| Crystal | Symmetry | System | Functional | Remark | Result | experiment |
|---|---|---|---|---|---|---|
| Ba2LuSbO6 | Fm-3m | - | HSE06@PBE | - | theoretical Eg 5.4 eV | - |
| 2H-silicon carbide | - | - | GGA-PBEsol | - | hole effective mass (harmonic mean over directions) 0.733 m₀ | SiC (alpha, wurtzite, P63mc): hole mass = 1 m_e (300 K) |
| Ga3As2P | P3m1 | - | GFN1-xTB (tight binding) | - | second-order elastic constant C44 28.47 GPa; ν (Hill average) 0.278; calculated Vickers hardness (empirical relation) 4.770 GPa; polycrystalline longitudinal sound velocity 4.729 km s⁻¹; shear sound speed (polycrystalline) 2.621 km s⁻¹; Debye temperature derived from elastic moduli 303.6 K | - |
| GeBi₂Te₄ | - | 2D slab, biaxial strain ε∥ = +1.6% | DFT-LDA | - | lowest q = 0 optical phonon frequency ν_opt (minus sign if imaginary) 31.40 cm^-1 | - |
| cubic NaAgO | P4̄3m, no. 215 | - | GGA-PBEsol | - | mean atomic volume 15 Å³/atom | NaAgO (I-4m2): volume = 17.37 Å³/atom (diffraction) |
| hexagonal silicon | P6₃/mmc, no. 194 | - | DFT-LDA | doubtful | average Fermi velocity 14.00 10⁵ m/s | - |
| cubic MnFeNi₆ | Fm3̄m, no. 225 | - | GGA-PBEsol | - | mean atomic volume 11 Å³/atom | - |
| orthorhombic Mg₂TlAlCl₈ | Cmmm, no. 65 | P = 1 GPa | GGA-PBEsol | - | mean atomic volume 24 Å³/atom | - |
| SnGeTe₂ | - | 2D slab, biaxial strain ε∥ = +1% | DFT-LDA | doubtful | conduction band minimum below the vacuum level 3.5 eV | - |
| CoAuC2Se2 | Pc | - | optB88-vdW | - | theoretical Eg 0.0 eV | - |
| rhombohedral Sc₃GaO₆ | R3, no. 146 | ε_[11̄00] = +3.6%, uniaxial | DFT-LDA | doubtful | hole effective mass (harmonic mean over directions) 1.259 m₀ | - |
| monoclinic HfTi₅C₂N₂ | C2, no. 5 | - | GFN1-xTB (tight binding) | without LO-TO splitting | ω_max(Γ) 524 cm^-1 | - |